Computed values

When a (110) slab of monoclinic Sc4TiO4Se4 (C2/m, No. 12) (thickness t = 10.1 Å) is calculated with r2SCAN, the surface energy is 0.72 J/m².
When orthorhombic Co2Zn2SnGe (Amm2, No. 38) is calculated with PBEsol+DMFT, the largest lasting magnetic moment of any d shell in the paramagnetic regime is 0.144 Bohr magnetons, the largest instantaneous d-shell magnetic moment is 1.339 Bohr magnetons and the QP mass enhancement is 1.296.
We ran PBEsol on a (100) slab of orthorhombic IrBiS (Pca2_1, No. 29) (thickness t = 9.2 Å) and found that its surface energy is 1.05 J/m².
We ran r2SCAN+rVV10 on MnCoAl12 (Amm2) and found that its density of states within about 0.4 eV of the Fermi energy is 0.311 states/eV per atom.
When Ag6AsPO8 (R3) is calculated with r2SCAN, the calculated band gap is 0.65 eV.
When Zr2SiGeO8 (I-4m2) is calculated with SOGGA, the heat of formation is -2.91 eV atom⁻¹.
When a Cl-on-O substitution (next to 3 V) in monoclinic CaV2O5 (P2_1/m, No. 11) (1 out of 20) is calculated with HSE06, the energy of substitution is 4.11 eV.
When a (010) slab of monoclinic Ga2Al2AsSb3 (Cm, No. 8) (thickness t = 4.3 Å) is calculated with rMS-RPBEl (remark: doubtful: it includes the strain energy of another functional's geometry), the surface energy is 0.41 J/m².
We ran r2SCAN on a (001) slab of tetragonal BaPt4B4 (I4/m, No. 87) (thickness t = 3.5 Å) and found that its work function is 3.64 eV.
We ran SevenNet-0 (machine-learned potential) on CdSnAsP (I212121) and found that its compression modulus is 51 GPa.
When a neutral Sb interstitial in trigonal CaCu6Sb4 (P3, No. 143) (33-site supercell, all Δμ = 0 relative to the elemental phases) is calculated with PBEsol, the energy of formation is 2.21 eV.
When Zr3C2O (C2/m) is calculated with PBEsol, the compression modulus is 226 GPa.
When wurtzite InP (P63mc) is calculated with HSE06, the unit cell dimension a is 4.167 Å and the lattice constant c is 6.831 Å. Experiment gives InP (P63mc) a = 4.142, c = 6.801 Å (nanostructure, X-ray diffraction).
When a Ga-on-Zn substitution in tetragonal ScPt6Zn (P4/mmm, No. 123) (1 out of 4) is calculated with PBEsol, the energy of substitution is -0.52 eV.
We ran LDA on a (100) slab of tetragonal Rb3O4F (I4/mmm, No. 139) (thickness t = 4.0 Å) (remark: doubtful: it includes the strain energy of another functional's geometry) and found that its surface energy is 0.36 J/m².
We ran PBEsol on monoclinic Y3ScAl2In2N8 (P2/m, No. 10) and found that its heat of formation is -1.11 eV atom⁻¹.
We ran r2SCAN on a Ru-on-Ir substitution in tetragonal Mg3ZrIr4 (P4/mmm, No. 123) (1 out of 16) and found that its density of states within about 0.4 eV of the Fermi energy is 0.430 states/eV per atom.
When monoclinic Zn3Mo2O9 (P2_1/m, No. 11) is calculated with HSE06 (remark: doubtful: it includes the strain energy of another functional's geometry), the heat of formation is -1.83 eV atom⁻¹.
We ran r2SCAN+rVV10 on a (001) slab of monoclinic SrMoO4 (P2_1/c, No. 14) (thickness t = 3.5 Å) and found that its electron affinity (EA) is 2.65 eV.
We ran PBEsol on an Ag-on-Ir substitution (11-fold site) in rhombohedral Sc2Hf2Ir3 (R-3m, No. 166) (1 out of 21) and found that its density of states within about 0.4 eV of the Fermi energy is 0.436 states/eV per atom.
We ran PBEsol on a (10-10) slab of hexagonal La6IrSn2 (P-62m, No. 189) (thickness t = 22.0 Å) and found that its surface energy is 0.89 J/m².
We ran HSE06 on a neutral vacant Se site (next to 3 Cd and 3 Mg) in monoclinic MgCd2Sn2Se5 (Cm, No. 8) (simulation box of 30 atoms) and found that its density of states within about 0.4 eV of the Fermi energy is 0.018 states/eV per atom.
We ran r2SCAN on triclinic SrBiVO5 (P-1, No. 2) and found that its calculated band gap is 3.13 eV.
We ran PBEsol on a (110) slab of tetragonal TiIr2In (P4/mmm, No. 123) (thickness t = 6.3 Å) and found that its work function is 4.60 eV.